compound & symmetry & case & experimental value & functional & remark & result \\
\hline
BNi2 & I4/mcm & Ga substitutional on B, 1 out of 8 & - & r2SCAN meta-GGA & - & near-Fermi-level density of states (DOS, window half-width ≈ 0.4 eV) 0.655 states/eV per atom \\
ordered PtS1.5Se0.5 & - & Te substitutional on S (site 1 of 3) in a sheet, 16.7% Te-doped & - & HSE06 hybrid DFT & - & computed maximum gap around the Fermi energy 1.959 eV; computed energy gap between occupied and unoccupied states 1.959 eV \\
O6Ru2Sr & P-31m & Y substitutional on Ru, 16.7% Y-doped & undoped O6Ru2Sr (P-31m): band gap = 0.4 eV (single crystal, 10 K, Ru L3 RIXS) & HSE06 hybrid DFT & - & computed maximum gap around the Fermi energy 1.343 eV; computed energy gap between occupied and unoccupied states 0.000 eV; net μ_spin per cell 1 μ_B; maximum spin magnetic moment on a single atom 2.005 μ_B \\
Bi2CdK4 & R-3m & neutral Bi vacancy, simulation box of 28 atoms & - & DFT (PBEsol) & - & computed maximum gap around the Fermi energy 0.749 eV; computed energy gap between occupied and unoccupied states 0.000 eV \\
Ga3InLa4Zn8 & Fmm2 & - & - & r2SCAN meta-GGA & - & volume per atom 21 Å^3/atom \\
Mo4Ta5 (1 0 0) surface & I4/mmm & film thickness 4.8 Å & - & DFT (PBEsol) & - & specific surface energy 3.7 J m⁻² \\
Al3AsBP3 (1 0 0) surface & Pmm2 & film thickness 9.2 Å & - & HSE06 hybrid DFT & - & computed lowest direct bandgap 1.450 eV \\
Cr4TaTi & F-43m & Sc substitutional on Ti, 1 out of 4 & - & r2SCAN+rVV10 & - & near-Fermi-level density of states (DOS, window half-width ≈ 0.4 eV) 0.582 states/eV per atom \\
BaO4Sc2 & Cmcm & - & - & HSE06 hybrid DFT & - & computed maximum gap around the Fermi energy 4.174 eV; computed energy gap between occupied and unoccupied states 4.174 eV \\
BiGa2In6 (0 1 0) surface & C2/m & film thickness 9.4 Å & - & DFT (PBEsol) & doubtful & near-Fermi-level density of states (DOS, window half-width ≈ 0.2 eV) 0.463 states/eV per atom \\
Ba2BiO6Sc & R-3 & N substitutional on O, 1 out of 18 & - & HISS & - & computed energy gap between occupied and unoccupied states 2.631 eV; net μ_spin per cell 1 μ_B; maximum spin magnetic moment on a single atom 0.779 μ_B \\
CoNb & Pnma & - & - & PET-OMat-S (machine-learned potential) & - & volume per atom 15 Å^3/atom \\
anatase (O2Ti) & - & (1 0 1) face, film thickness 7.0 Å & bulk O2Ti (anatase, I41/amd): band gap = 3.3 eV (powder, UV-vis diffuse reflectance) & HSE06 hybrid DFT & - & computed band gap E_g 4.5 eV \\
IScTe & - & nanosheet & - & r2SCAN+rVV10 & - & EA 4.4 eV \\
La2RhPt3Si4 & P-4m2 & - & - & DFT (PBEsol) & - & formation energy -1.2 eV per atom \\
Pd7Pt3 (1 0 0) surface & C2/m & film thickness 6.9 Å & - & DFT-LDA & doubtful: it includes the strain energy of another functional's geometry & specific surface energy 2.5 J m⁻² \\